Within HSE06+D3, F₃LiSn in P6₃mc is found to have a calculated smallest valence-to-conduction band separation at the same k-point of 5.52 eV, a calculated density of 4.53 g/cm³ and a decomposition energy ΔEd (compound minus competing phases) of 35 meV/atom.
IrW2Te4I3 in P312 was studied in r²SCAN+D4, where its ΔEf equals -0.1 eV/atom.
Within r²SCAN+U, Co₂O₅Sr₂ in Cmcm is found to have a largest local moment of 2.74 μ_B, a magnetisation μ0M of 0.00 T and a ferromagnetic stabilization energy relative to the lowest competing magnetic order of -262 meV per magnetic atom. As measured, SrCoO2.5 (Ima2) has an ordered moment of 3.12 μB (for Co, give or take 0.13, the larger of two, on the octahedral site, at 10 K, by neutron diffraction, on a powder).
Within DFT (PBE), Pu3Ru2Hg in P4/mmm is found to have a ΔEf of -0.2 eV/atom.
Within DFT (r2SCAN), Li₃O₃Rh in P-31c is found to have a calculated density of 4.56 g/cm³, a decomposition energy ΔEd (compound minus competing phases) of 36 meV/atom and a cohesive energy Ec of 4.30 eV/atom.
Within r²SCAN+D4, Au₃ITe in R3m is found to have a calculated density of 8.79 g/cm³ and a decomposition energy ΔEd (compound minus competing phases) of 189 meV/atom.
K2MnI4 in P21/m was studied in r²SCAN+rVV10, where its calculated density equals 3.73 g/cm³, its decomposition energy ΔEd (compound minus competing phases) equals 11 meV/atom and its cohesive energy Ec equals 2.89 eV/atom.
Within r²SCAN+rVV10, As₃Ca₃Ga in Cmce is found to have a calculated band gap of 0.7 eV.
Within DFT (r2SCAN), BO₃Sc in R32 is found to have a calculated density of 3.28 g/cm³, a decomposition energy ΔEd (compound minus competing phases) of 68 meV/atom and a cohesive energy Ec of 6.95 eV/atom. Experimentally, BO3Sc (calcite type, R-3c) has a density of 3.45 g/cm³.
Within DFT (r2SCAN), AgCdF₅ in C2/c (no spin) is found to have a mean atomic volume of 16 Å3/atom.
Within r²SCAN+rVV10, NH4FeCl4 in I41/a is found to have a mean atomic volume of 17 Å3/atom.
Within DFT (r2SCAN), Mg₂MnRh in Fm-3m is found to have a largest local moment of 4.05 μ_B, a magnetisation μ0M of 0.00 T, an unsigned degree of spin polarisation at EF of 0.0 % and a ferromagnetic stabilization energy relative to the lowest competing magnetic order of -152 meV per magnetic atom.